Simulation summary

W$_{2}$MoO$_{9}$ (space group Cmmm, #65) by HSE06@PBE → calculated band gap 1.86 eV
HMnO$_{2}$ (space group Cmcm, #63) by GGA-PBEsol → net magnetic moment 1.00 μB per atom
ordered ReS1.5Se0.5, ultrathin sheet by GGA-PBE → density of states within about 0.2 eV of the Fermi level 0.287 states/eV per atom
Mg$_{10}$GeBi (space group C2, #5) by GGA-PBEsol → density of states within about 0.4 eV of the Fermi level 0.442 states/eV per atom
ordered Mg$_{0.5}$Zn$_{0.5}$O (space group P3m1, #156), +3.6% biaxial strain in the (0001) plane by GGA-PBE → strain normal to the (0001) plane -4.696 %
barium triselenide (space group P-42$_{1}$m, #113), -1.5% uniaxial strain along [100] by DFT-LDA → volume 26.0 Å³ per atom [measured: unstrained BaSe3 (P-421m): volume 28.15 Å³/atom (diffraction)]
ordered InP$_{0.75}$As$_{0.25}$ (space group P3m1, #156) by GFN1-xTB (tight binding) → volume 27.0 Å³ per atom
LaCuMo$_{2}$O$_{6}$ (space group P4/mmm, #123) by revPBE → density of states within about 0.2 eV of the Fermi level 0.425 states/eV per atom
NbNO (space group I4$_{1}$md, #109), +1% uniaxial strain along [110] by r²SCAN → calculated band gap 1.37 eV [measured: NbNO (P21/c): optical gap 2.1 eV (at an unstated temperature, on a film)]
rock-salt aluminium nitride, +1.6% biaxial strain in the (111) plane, other dimensions held by PBE+D4 (remark: without LO-TO splitting) → highest zone-center phonon frequency 443 cm⁻¹ [measured: AlN (F-43m): highest zone-centre phonon 646 cm⁻¹ (film, infrared spectroscopic ellipsometry)]
willemite-II trisilicon tetranitride by GGA-PBE → calculated smallest direct gap 4.178 eV [measured: Si3N4 (Fd-3m): band gap 4.85 eV (powder, soft X-ray emission and absorption)]
Sr2SnPbO6 (space group P4/mmm) by SevenNet-l3i5 (machine-learned potential) → formation energy -1.88 eV per atom